crystal	space group	system	measured	functional	remark	result
Ba1 Ni1 O4 Sr2	C2/c, No. 15	at a pressure of 5 GPa	-	HSE06 hybrid DFT	-	largest spin moment on one atom 1.490 μB
Ir1 Ti5	Cmmm, No. 65	-	-	r2SCAN+SOC	-	energy of formation -0.4 eV per atom
Be1 Te4 Zn3	R3m, No. 160	shear strain of +4.5% between the [1-100] and [0001] directions	-	HSE06 hybrid DFT	-	calculated smallest direct gap 2.500 eV
Co4 Ni1	Immm, No. 71	under biaxial strain of +2.4% in the (100) plane, other dimensions fixed	-	PBEsol+DMFT	-	largest lasting moment of a d shell in the paramagnet 1.075 μB; largest instantaneous moment of a d shell 1.707 μB; mass enhancement of the quasiparticles 2.763
NbRuIrCo	Pmmm	at 4.5 GPa	-	r2SCAN meta-GGA	without LO-TO splitting	top optical phonon 216 cm⁻¹
Al1 As4 Ga1 In2	P-4m2, No. 115	-	-	DFT-LDA	-	calculated band gap 0.3 eV
Pd1 Ti1 Zr1	P4/nmm, No. 129	(001) plane strained biaxially by +1.6%	-	rSCAN	-	density of states within about 0.2 eV of the Fermi level 0.726 states/eV per atom
Au2 Cu9 Pd1	P-3m1, No. 164	-	-	MACE-MPA-0 (machine-learned potential)	-	volume 13 Å³ per atom
face-centered tetragonal indium	-	-	-	HSE03	-	density of states within about 0.2 eV of the Fermi level 0.389 states/eV per atom; mean Fermi velocity 17.19 10⁵ m/s
S4 Se2 Ti3	C2/m, No. 12	at a pressure of 2 GPa	-	r2SCAN meta-GGA	-	density of states within about 0.2 eV of the Fermi level 0.148 states/eV per atom
TlCoCl3	P63/mmc	-2.4% biaxial strain in the (10-10) plane	-	DFT (PBEsol)	-	net moment 0.6 μB per atom
N1 O4 Rb2 Tl1	Imm2, No. 44	-	-	r2SCAN+D3(BJ)-ATM	without LO-TO splitting	top optical phonon 902 cm⁻¹
As5 B4 Ga1	Cm, No. 8	-	-	PET-MAD-S 1.6 (machine-learned potential)	without LO-TO splitting	top optical phonon 661 cm⁻¹
Ga3 Ni1 Pt2 Y3	P-62m, No. 189	-	-	PET-OMat-S (machine-learned potential)	-	energy of formation -1.0 eV per atom
lutetium niobate	P2/c, No. 13	-	-	MS-B86bl	-	calculated smallest direct gap 3.868 eV
Au1 Zn1	P-6m2, No. 187	-	Au1 Zn1 (Pm-3m): volume 15.48 Å³/atom (diffraction)	HSE06 hybrid DFT	-	volume 19 Å³ per atom
O7 Si2 Sn1 Ti1	C2, No. 5	-	-	LC-ωPBE	-	calculated band gap 7.7 eV
RhCu2Ga	P4/mmm	-	-	SCAN	doubtful: it includes the strain energy of another functional's geometry	energy of formation -0.3 eV per atom
gamma-TiCu	P4/nmm, No. 129	-	volume 14.22 Å³/atom (diffraction)	EAM (force field)	-	volume 15 Å³ per atom
Co3 Nb2 Ni3	C222, No. 21	-	-	DFT (PBEsol)	-	bulk modulus 237 GPa
Hf1 O4 Sn1	I41/amd, No. 141	-	-	LDA (VWN)	-	calculated band gap 2.6 eV
CaPbF6	Fm-3m	at 8 GPa	-	HSE06 hybrid DFT	-	calculated band gap 6.5 eV
Ge1 O4 Ti1	Cc, No. 9	(100) plane strained biaxially by +2%	-	SevenNet-0 (machine-learned potential)	-	energy relative to the unstrained cell 1.356 meV/atom; mean in-plane stress, positive in tension 0.685 GPa
cadmium(II) sulfide	R3m, No. 160	-	CdS (P63mc): band gap 2.42 eV (bulk)	DSH	-	calculated band gap 2.5 eV